Rb2KI3Br6 (C2/m) was studied in HSE06, where its computed E_gap equals 2.90 eV.
Within HSE12s, Sr2PtCoSi2 (P-4m2, tetragonal) is found to have a computed E_gap of 0.00 eV.
Within HSE06, BaCaMg2Bi4 (Imma, orthorhombic) is found to have a computed E_gap of 0.00 eV.
Within r²SCAN, Ga2AlN3 (P3m1, trigonal) (+1% (0001) biaxial strain) is found to have a computed E_gap of 2.83 eV. In the lab, Ga2AlN3 (alloy, P63mc) shows a band gap of 4.09 eV (film, photoluminescence peak).
Within HSEsol, LiLa2FeO6 (R-3) (-3% biaxial strain in the (11-20) plane, other dimensions held) (remark: not the ground state) is found to have a computed E_gap of 2.32 eV.
Within rVV10, C8H9N3O2Se2 (P-1, triclinic) is found to have a computed E_gap of 2.23 eV.
Within HSE06, CsCl-type RhIn (biaxially strained by +3% in the (001) plane, cell otherwise fixed) is found to have a computed E_gap of 0.00 eV.
Within HSE06+D3(BJ), HfBr2I2 (Cmmm, orthorhombic) (lattice parameters set to PtBr2I2 values) is found to have a computed E_gap of 1.66 eV.
Within PBEsol, SrCaCo4As4 (I422) is found to have a computed E_gap of 0.00 eV.
SrCaHf2O6 (P4/mmm) (on the lattice of SrPbHf2O6) was studied in PBE0@PBE, where its computed E_gap equals 6.25 eV.
Within r²SCAN+D3(BJ), tetragonal CHN (I4mm, tetragonal) (at a pressure of 2 GPa) is found to have a computed E_gap of 6.64 eV.
Within r²SCAN, NiSn8 (P-62m, hexagonal) is found to have a computed E_gap of 0.00 eV.